Computed values

formula & space group & system & lab value & method & result \\
\hline
WRuB4 & P-6m2 & (10-10) surface & - & DFT-r2SCAN & surface energy σ 2.7 J m-2 \\
CsZnIn2P3 & Ama2 & - & - & DFT-r2SCAN & density 4.70 g/cm^3; E_compound − E_competing phases -18 meV atom⁻¹; cohesive energy of the solid 2.91 eV per atom \\
ZnAl3GeN5 & P1 & - & - & HISS & band gap calculated with HISS 5.54 eV; calculated Eg^dir − Eg (HISS) 0.00 eV \\
Ta2B2N & P-6m2 & - & - & DFT-PBEsol & enthalpy of formation -0.9 eV per atom \\
(SF3)(BF4) & I-4 & - & - & HSE06+D3 & calculated Eg^dir 7.72 eV; density 1.86 g/cm^3; E_compound − E_competing phases 18 meV atom⁻¹ \\
CaNb2O6 & C2/m & - & - & DFT-HSE06 & calculated band gap 5.3 eV \\
Tl6Ti2O6S & C2/m & - & - & DFT-r2SCAN & net spin moment 0.0 μB/atom \\
Ta4RuC4 & I4/m & - & - & DFT-r2SCAN & enthalpy of formation -0.5 eV per atom \\
Al4GeSiAs4 & Pmn2_1 & - & - & DFT-r2SCAN & BTE-calculated LTC along the a axis at 300 K using r2SCAN 76.81 W m⁻¹ K⁻¹; r2SCAN lattice thermal conductivity κL in the b direction at 300 K from the phonon Boltzmann equation 54.01 W m⁻¹ K⁻¹; lattice thermal conductivity along [001] at 300 K obtained by solving the BTE with r2SCAN force constants 66.51 W m⁻¹ K⁻¹; mean free path above which phonons carry half of the heat at 300 K (Boltzmann transport, r²SCAN) 382.6 nm; Tr(κL)/3 of the isotopically pure material at 300 K (BTE, r2SCAN functional) 69.37 W m⁻¹ K⁻¹; four-phonon (4ph) share of scattering among the phonons responsible for heat transport at 300 K from the Peierls–Boltzmann equation in r2SCAN 14.7 % \\
tungstenite (WS2) & P6_3/mmc & scheme: MBD-FI, parts: layers & - & HSE06+TS (on r2SCAN+D4's structures) & HSE06+TS exfoliation energy 34.3 meV/Å² \\
Pd5AgHg2 & I4/mmm & (213) surface & - & DFT-r2SCAN & surface energy σ 1.3 J m-2 \\
Sr2SnO4 & Cmce & - & optical gap = 4.6 eV (roughly, at an unstated temperature, by optical absorption) & DFT-HSE06 & calculated Eg^dir 4.72 eV \\
NaNbO2 & P6_3/mmc & - & - & r2SCAN, of the electrons alone, at long wavelengths & birefringence δ 1.345; refr. index 2.789 \\
SnAs & C2/m & (001) surface & - & DFT-r2SCAN & surface energy σ 0.1 J m-2 \\
HgAsP & R3m & - & - & an optimally tuned hybrid (PBE-based) & tuned short-range Fock exchange fraction α 37.2 %; second central moment of the Wannier function used in the tuning procedure 4.89 Å² \\
CsLiS & P4/nmm & - & - & DFT-r2SCAN & density 3.64 g/cm^3; E_compound − E_competing phases -12 meV atom⁻¹; cohesive energy of the solid 3.12 eV per atom \\